Computed values

According to r2SCAN, a Ga dopant on a B site (site 2 of 2) in Al$_2$B$_3$N$_5$ in I$\bar{4}$m2 (x_Ga = 6.67%) has a computed largest eigenvalue gap in the neighborhood of the Fermi level of 3.159 eV and a computed E$_{gap}$ (HOMO-LUMO) of 3.159 eV. According to HSE06, Hf substituting for La in Sr2La2O5 in Cmce (1 in 8) has a computed largest eigenvalue gap in the neighborhood of the Fermi level of 3.316 eV, a computed E$_{gap}$ (HOMO-LUMO) of 1.383 eV, a total spin moment m$_s$ of the cell of 1 Bohr magnetons and a largest atomic spin magnetic moment of 0.294 Bohr magnetons. At the evGW0@PBEsol level, a substitutional Fe impurity in silicon-I (1 of 32 replaced) shows a computed largest eigenvalue gap in the neighborhood of the Fermi level of 0.492 eV and a computed E$_{gap}$ (HOMO-LUMO) of 0.492 eV. When undoped Si (diamond cubic, Fd-3m) is measured, the band gap is 1.17 eV (0 K, literature experimental gap versus temperature). According to HSE06, SrCuBi in P63/mmc has a computed largest eigenvalue gap in the neighborhood of the Fermi level of 0.200 eV and a computed E$_{gap}$ (HOMO-LUMO) of 0.200 eV. At the rMGGAC level, Ca4Al6O13 in I-43m shows a computed largest eigenvalue gap in the neighborhood of the Fermi level of 4.930 eV and a computed E$_{gap}$ (HOMO-LUMO) of 4.930 eV. According to HSE06, an Al dopant on a Si site (site 5 of 5) in Ti$_3$Si$_5$C$_8$ in Cm (1 of 10 replaced) has a computed largest eigenvalue gap in the neighborhood of the Fermi level of 1.925 eV and a computed E$_{gap}$ (HOMO-LUMO) of 0.000 eV. According to HSE06, wurtzite BP in P63mc has a computed largest eigenvalue gap in the neighborhood of the Fermi level of 1.703 eV and a computed E$_{gap}$ (HOMO-LUMO) of 1.703 eV. Experimentally, BP (zinc blende, F-43m) has a band gap of 2.0 eV. According to HSE06, an I dopant on a S site (site 2 of 3) in enargite-type copper thiophosphate (x_I = 6.25%) has a computed largest eigenvalue gap in the neighborhood of the Fermi level of 0.844 eV, a computed E$_{gap}$ (HOMO-LUMO) of 0.844 eV, a total spin moment m$_s$ of the cell of 1 Bohr magnetons and a largest atomic spin magnetic moment of 0.222 Bohr magnetons. According to HISS, KCu$_3$Se$_2$ in C2/m has a computed largest eigenvalue gap in the neighborhood of the Fermi level of 1.413 eV and a computed E$_{gap}$ (HOMO-LUMO) of 1.413 eV. At the PBEsol level, a Se dopant on a Te site in FrTe in Pbam (1 of 16 replaced) shows a computed largest eigenvalue gap in the neighborhood of the Fermi level of 0.945 eV and a computed E$_{gap}$ (HOMO-LUMO) of 0.945 eV. At the HSE06 level, HgZn$_2$SeTe$_2$ in Cm shows a computed largest eigenvalue gap in the neighborhood of the Fermi level of 0.764 eV and a computed E$_{gap}$ (HOMO-LUMO) of 0.764 eV. At the DD-r2SCANH level, a P dopant on an O site (site 5 of 5) in H$_2$CuSeO$_5$ in P$\bar{1}$ (1 of 20 replaced) (remark: doubtful) shows a computed largest eigenvalue gap in the neighborhood of the Fermi level of 2.371 eV. According to HSE06, wurtzite GaP in P63mc has a computed largest eigenvalue gap in the neighborhood of the Fermi level of 2.166 eV and a computed E$_{gap}$ (HOMO-LUMO) of 2.166 eV. Measurements on GaP (P63mc) find a band gap of 2.19 eV (nanostructure, film, 10 K, photoluminescence excitation). At the DD-r2SCANH level, an O dopant on a F site in SrPdF$_6$ in R$\bar{3}$ (1 of 24 replaced) (remark: doubtful) shows a computed largest eigenvalue gap in the neighborhood of the Fermi level of 6.461 eV. At the PBEsol level, a Ge dopant on a Ga site (site 1 of 2) in Ga$_2$Al$_4$P$_3$As$_3$ in P3m1 (1 of 8 replaced) (remark: doubtful: the moment doesn't fit the electron count, so bands are partly filled on this k-mesh) shows a computed largest eigenvalue gap in the neighborhood of the Fermi level of 0.256 eV and a computed E$_{gap}$ (HOMO-LUMO) of 0.000 eV. According to DD-RSH-CAM, a neutral O vacancy (4-fold site) in SrNi$_2$As$_2$O$_8$ in R$\bar{3}$ (calculated in a cell of 52 atoms) has a computed largest eigenvalue gap in the neighborhood of the Fermi level of 5.005 eV, a computed E$_{gap}$ (HOMO-LUMO) of 5.005 eV, a total spin moment m$_s$ of the cell of 16 Bohr magnetons and a largest atomic spin magnetic moment of 1.855 Bohr magnetons. According to LDA, a Te dopant on a S site (site 1 of 3) in wurtz-stannite Ag$_2$CdSiS$_4$ (x_Te = 12.5%) has a computed largest eigenvalue gap in the neighborhood of the Fermi level of 0.567 eV and a computed E$_{gap}$ (HOMO-LUMO) of 0.567 eV. In experiments on undoped Ag2CdSiS4 (Pmn21), the band gap is 2.56 eV (powder, diffuse reflectance). At the PBEsol level, a Cd dopant on a Si site (site 3 of 7) in 21R-silicon carbide (x_Cd = 4.76%) (remark: doubtful: the cell isn't fully relaxed) shows a computed largest eigenvalue gap in the neighborhood of the Fermi level of 1.149 eV and a computed E$_{gap}$ (HOMO-LUMO) of 0.000 eV. As measured, undoped SiC (21R, R3m) has a band gap of 2.86 eV (exciton energy gap, at 4.2 or 6 K). At the HSE03 level, a Ni dopant on a Pb site in pyrite-type lead dioxide (1 of 8 replaced) shows a computed largest eigenvalue gap in the neighborhood of the Fermi level of 0.439 eV and a computed E$_{gap}$ (HOMO-LUMO) of 0.439 eV. When undoped PbO2 (β, P42/mnm) is measured, the optical gap is 1.7 eV. According to r2SCAN+rVV10, Ruddlesden–Popper Sr$_3$Ti$_2$O$_7$ has a computed largest eigenvalue gap in the neighborhood of the Fermi level of 2.358 eV and a computed E$_{gap}$ (HOMO-LUMO) of 2.358 eV. Experiment gives Sr3Ti2O7 (I4/mmm) a band gap of 3.2 eV (layered perovskite). According to evGW@r2SCAN, a Ge dopant on a B site in Ba$_2$BO$_3$Br in P$\bar{3}$m1 (1 of 6 replaced) (remark: doubtful) has a computed largest eigenvalue gap in the neighborhood of the Fermi level of 3.232 eV. According to HSE06, Sr2CuO2Cl in R-3m has a computed largest eigenvalue gap in the neighborhood of the Fermi level of 4.125 eV and a computed E$_{gap}$ (HOMO-LUMO) of 4.125 eV. According to optB86b-vdW, chalcopyrite silver aluminum selenide has a computed largest eigenvalue gap in the neighborhood of the Fermi level of 1.194 eV and a computed E$_{gap}$ (HOMO-LUMO) of 1.194 eV. Experimentally, AgAlSe2 (I-42d) has a band gap of 2.55 eV. At the M06-SX level, a neutral Te vacancy in BaSrTe$_2$ in R$\bar{3}$m (calculated in a cell of 28 atoms) shows a computed largest eigenvalue gap in the neighborhood of the Fermi level of 2.209 eV, a total spin moment m$_s$ of the cell of 0.000 Bohr magnetons and a largest atomic spin magnetic moment of 0.000 Bohr magnetons. At the HSE06 level, a neutral Al vacancy in ScGa$_3$Al$_2$N$_6$ in P$\bar{4}$m2 (calculated in a cell of 48 atoms) (remark: doubtful) shows a computed largest eigenvalue gap in the neighborhood of the Fermi level of 1.422 eV. According to HSE06, a neutral Sc vacancy (site 1 of 2) in scandium(III) sulfide in C2/c (calculated in a cell of 30 atoms) has a computed largest eigenvalue gap in the neighborhood of the Fermi level of 1.283 eV, a computed E$_{gap}$ (HOMO-LUMO) of 0.129 eV, a total spin moment m$_s$ of the cell of 3 Bohr magnetons and a largest atomic spin magnetic moment of 0.404 Bohr magnetons. As measured, undoped Sc2S3 (Fddd) has a band gap of 2.53 eV (powder, diffuse reflection spectroscopy). According to LDA, a W dopant on a Ga site in β-gallium selenide in P6$_3$/mmc (1 of 16 replaced) (remark: doubtful: the moment doesn't fit the electron count, so bands are partly filled on this k-mesh) has a computed largest eigenvalue gap in the neighborhood of the Fermi level of 0.266 eV and a computed E$_{gap}$ (HOMO-LUMO) of 0.000 eV. Experiment gives undoped GaSe (P63/mmc) a band gap of 2.0 eV. According to DD-RSH-CAM, a Ge dopant on a P site in Mg$_2$Si$_2$PAs$_3$ in C2 (1 of 4 replaced) (remark: doubtful) has a computed largest eigenvalue gap in the neighborhood of the Fermi level of 0.920 eV. According to HSE06, neutral antisite S on the Te sublattice (next to 1 Hg and 3 Zn) in HgZn$_4$S$_2$Te$_3$ in Cm (calculated in a cell of 30 atoms) has a computed largest eigenvalue gap in the neighborhood of the Fermi level of 1.196 eV and a computed E$_{gap}$ (HOMO-LUMO) of 1.196 eV. At the LDA level, a neutral Zn vacancy in CdHgZn$_2$Te$_4$ in Pmm2 (calculated in a cell of 32 atoms) shows a computed largest eigenvalue gap in the neighborhood of the Fermi level of 0.616 eV and a computed E$_{gap}$ (HOMO-LUMO) of 0.000 eV. At the HSE06@PBE level, C$_6$NH$_6$Br$_3$ in P2$_1$/m shows a computed largest eigenvalue gap in the neighborhood of the Fermi level of 4.496 eV and a computed E$_{gap}$ (HOMO-LUMO) of 4.496 eV. At the r2SCAN-L level, a Na dopant on a Ca site in calcium scandate in Cmcm (1 of 6 replaced) shows a computed largest eigenvalue gap in the neighborhood of the Fermi level of 3.106 eV and a computed E$_{gap}$ (HOMO-LUMO) of 0.000 eV.